C8H6Cl2CuN2 (C2/m): theory against experiment

### Volume
| source | value | notes |
|---|---|---|
| r2SCAN+rVV10 | 10.73 Å³/atom | calculated |
| measured | 11.11 Å³/atom | 113 K, diffraction |